1. Hf5In3 (Cmmm, orthorhombic), neutral vacancy on the hafnium sublattice (V_Hf) (site 3 of 3), in the hafnium-rich limit, using a cell of 32 atoms: r2SCAN+D3(BJ) formation energy 1.92 eV
2. ordered GaP0.125As0.875 (I-42m, tetragonal), tin atom occupying a gallium lattice site (Sn_Ga) (next to 3 As and 1 P), 1 out of 16: r²SCAN lattice constant a 5.696 Å, lattice constant c 22.69 Å, mean distance from the doped site to its 4 nearest neighbours 2.614 Å, change in volume per atom 2.643 %
3. Na3VO3S (R3c): HSE computed widest gap near the Fermi level 4.304 eV, computed gap between filled and empty levels 4.304 eV
4. orthorhombic TiNiSi, neutral nickel-on-silicon antisite (Ni_Si), 24-atom cell, μi = μi(pure element): GGA-PBEsol formation energy 2.35 eV
5. delafossite ScCuO2 (R-3m, rhombohedral), hafnium atom occupying a copper lattice site (Hf_Cu), 1 out of 7: GGA-PBEsol net spin moment of the cell 1 μB, largest spin moment on one atom 0.167 μB
6. (100)-oriented In2TeS4 surface (I4/m, tetragonal), 7.3 Å thick layer: HISS+SOC computed smallest direct gap 3.142 eV
7. LaCoBC (P4/nmm, tetragonal): GGA-PBEsol computed band gap 0.00 eV
8. (001)-oriented RbHgBr3 surface (C2/m, monoclinic), 10.2 Å thick layer: MS0 (remark: doubtful: it includes the strain energy of another functional's geometry) surface energy 0.07 J/m2
9. ordered In0.8Al0.2P0.2As0.8 (I-4m2, tetragonal), germanium atom occupying an arsenic lattice site (Ge_As) (next to 2 Al and 2 In), 1 out of 12: DFT-LDA computed gap between filled and empty levels 0.000 eV
10. Ti2AlN (P63/mmc), Pb substituting for Ti, 6.25% Pb: HSE density of states within about 0.4 eV of the Fermi level 0.322 states/eV per atom
11. U2CuAuSn2 (P-6m2): rVV10 density of states within about 0.4 eV of the Fermi level 1.410 states/eV per atom, spin polarisation near the Fermi level 49.84 %, largest spin moment on one atom 2.334 μB
12. (010)-oriented In2Ga3N3As2 surface (Cm, monoclinic), 5.4 Å thick layer: HSE computed smallest direct gap 1.487 eV
13. CsCl-type LaTl (Pm-3m), neutral B interstitial, 32-atom cell, La-rich: HSE (remark: doubtful: it includes the strain energy of another functional's geometry) formation energy 1.37 eV
14. (001)-oriented CsHg2GaTe4 surface (I222, orthorhombic), 18.9 Å thick layer: PBEsol+D3 electron affinity 3.90 eV
15. hexagonal YSi2, indium atom occupying an yttrium lattice site (In_Y), 1 out of 8: r²SCAN density of states within about 0.4 eV of the Fermi level 0.492 states/eV per atom
16. AgCuO2 (P63/mmc), neutral H interstitial, 32-atom cell, from the pure elements: GGA-PBEsol (remark: doubtful) formation energy -0.62 eV
17. Ag2Te2Se (P-1, triclinic), manganese atom occupying a silver lattice site (Mn_Ag) (next to 3 Ag and 5 Te), 1 out of 12: GGA-PBEsol (remark: doubtful: the moment doesn't fit the electron count, so bands are partly filled on this k-mesh) net spin moment of the cell 4.221 μB, largest spin moment on one atom 3.960 μB
18. Lu2SiGeO7 (Cm): DFT-LDA mean electron effective mass 0.43 m_e
19. Ti4CuBi2 (I4/mcm, tetragonal): GGA-PBEsol bulk modulus 93 GPa
20. (110)-oriented FeSi2 surface (P4/mmm, tetragonal), 9.5 Å thick layer: GGA-PBEsol work function 4.95 eV; vs measured: FeSi2 (Cmce): work function 4.7 eV (film, ultraviolet photoelectron spectroscopy)
21. (101)-oriented scheelite-type HfGeO4 surface, 4.4 Å thick layer: GGA-PBEsol surface energy 1.22 J/m2
22. Mg3AgIn (Pm-3m, cubic), neutral vacancy on the magnesium sublattice (V_Mg) (14-fold site), 30-atom host supercell: r²SCAN mean outward shift of the defect site's first shell of neighbours -0.100 Å, largest shift of a host atom 0.334 Å
23. (11-20)-oriented ordered In0.25Al0.75Sb surface (R3m, rhombohedral), 6.6 Å thick layer: r²SCAN electron affinity 4.74 eV
24. Pd6CuZn2 (Fmmm, orthorhombic), neutral vacancy on the zinc sublattice (V_Zn), 27-atom host supercell: HSE12s density of states within about 0.4 eV of the Fermi level 0.377 states/eV per atom